First-principles data

| compound | space group | measured | method | remark | result |
|---|---|---|---|---|---|
| P4/nmm LaCuOS(001) on Pnma Sb2Se3(100), fit 2 | - | - | r²SCAN+rVV10 | - | work of separation 0.737 J/m²; shortest distance across 2.38 Å; interface dipole 0.120 eV |
| Re on InAlAs2(110) | - | - | r2SCAN | - | interface energy 1.43 J/m² |
| cubic TiN(100)/body-centered cubic Ag3PO4(100) | - | - | r²SCAN+rVV10 | this method failed a lab check: work of separation | work of separation 1.93 J/m² |
| body-centered cubic Li(110)/cubic YSe(100), fit 2 | - | - | r²SCAN+rVV10 | - | work of separation 0.805 J/m²; shortest distance across 2.49 Å; contact potential 0.580 eV |
| film of CrRu on a-ZrO2 | - | - | r²SCAN with HSE06 band edges | a learned potential made the glass; doubtful | hole barrier 3.65 eV |
| ZnO/MgZnO (Mg content 37.5%) heterojunction on Mg0.375Zn0.625O(10−10) | - | - | HSE06+SOC | this method failed a lab check: barrier for holes | hole barrier from the first layer into the second 0.359 eV |
| rhombohedral NiTiO3(10-11)/zircon-type NbBO4(110) | - | - | r²SCAN+rVV10 | - | work of separation 1.86 J/m²; shortest distance across 1.94 Å |
| Si0.09375Ge0.875Sn0.03125/Ge heterojunction on Ge(001) | - | - | HSE06+SOC | - | electron barrier from the first layer into the second 0.00918 eV; hole barrier from the first layer into the second -0.0253 eV; calculated first layer's gap 0.732 eV; calculated second layer's gap 0.716 eV |
| Pm-3m RuAl(110) on Pnnm In4Te3(010), fit 2 | - | - | r²SCAN+rVV10 with HSE06 band edges | this method failed a lab check: a barrier's change between two metals on one substrate | electron barrier 0.0681 eV; hole barrier 0.398 eV |
| cubic CdSe(110)/orthorhombic Zn2SnO4(100) [spinel (110)] interface, fit 2 | - | - | r²SCAN+rVV10 with HSE06 band edges | - | valence offset (film less substrate) 1.16 eV; conduction offset (film less substrate) -0.267 eV |
| rhombohedral MgCN2(01-12)/hexagonal BaAgSb(0001), fit 2 | - | - | r²SCAN+rVV10 | - | work of separation 0.329 J/m²; shortest distance across 2.89 Å; interface dipole 0.233 eV |
| cubic SiC2N4(100)/cubic BaZrO3(100) interface | - | - | r²SCAN+rVV10 with HSE06 band edges | - | valence offset (film less substrate) 0.561 eV; conduction offset (film less substrate) 1.44 eV |
| P63/mmc Ta4AlC3(0001) on P-4m2 AlGaAs2(112) [zincblende (110)] | - | - | r²SCAN+rVV10 | this method failed a lab check: work of separation | work of separation 2.62 J/m² |
| AlGaAs (Al content 43.75%)/Ge heterojunction on Ge(110) | - | - | HSE06+SOC | - | hole barrier from the first layer into the second -0.875 eV; calculated first layer's gap 1.92 eV; calculated second layer's gap 0.716 eV |
| WSSe on PtSeS | - | - | r²SCAN+rVV10 | - | binding energy 16.4 meV/Å²; spacing 3.44 Å; interface dipole -0.161 eV |
| 3C-Ag(110)/sillenite-type Bi12GeO20(110) | - | - | r²SCAN+rVV10 with HSE06 band edges | this method failed a lab check: a barrier's change between two metals on one substrate | electron barrier 1.04 eV; hole barrier 2.33 eV |
| rhombohedral RbHoO2(10-14)/tetragonal CuInSe2(101) | - | - | r²SCAN+rVV10 | - | work of separation 0.508 J/m²; shortest distance across 1.82 Å; interface dipole -1.66 eV |
| TiNBr/PtTeS heterobilayer | - | - | HSE06 with r²SCAN's spin-orbit shift | - | calculated lower sheet's gap 1.23 eV; calculated upper sheet's gap 1.60 eV |
| orthorhombic PdF4(100)/cubic MgAl2O4(111) interface | - | - | r²SCAN+rVV10 with HSE06 band edges | - | valence offset (film less substrate) -0.407 eV; conduction offset (film less substrate) -4.72 eV |
| CeSb | Fm-3m | saturation moment per atom 1 μB (field-aligned paramagnetic phase above the 1/3 plateau, single crystal, SQUID magnetometry) | r2SCAN | the magnetic order is undecided | net moment 0.0 μB/atom |
| HfS2/BiI3 heterobilayer | - | - | r²SCAN+rVV10 | - | binding energy 10.8 meV/Å²; spacing 3.55 Å; interface dipole 0.0666 eV |
| Co2FeSi | Fm-3m | - | r2SCAN | - | shear modulus 124 GPa; Young's modulus 315 GPa |
| hexagonal CdSe(10-10)/monoclinic V2O5(001) | - | - | r²SCAN+rVV10 | - | work of separation 0.251 J/m²; shortest distance across 2.36 Å; interface dipole -1.34 eV |
| face-centered cubic Pb(111)/scheelite ZrGeO4(112), fit 2 | - | - | r²SCAN+rVV10 | this method failed a lab check: work of separation | work of separation 1.09 J/m² |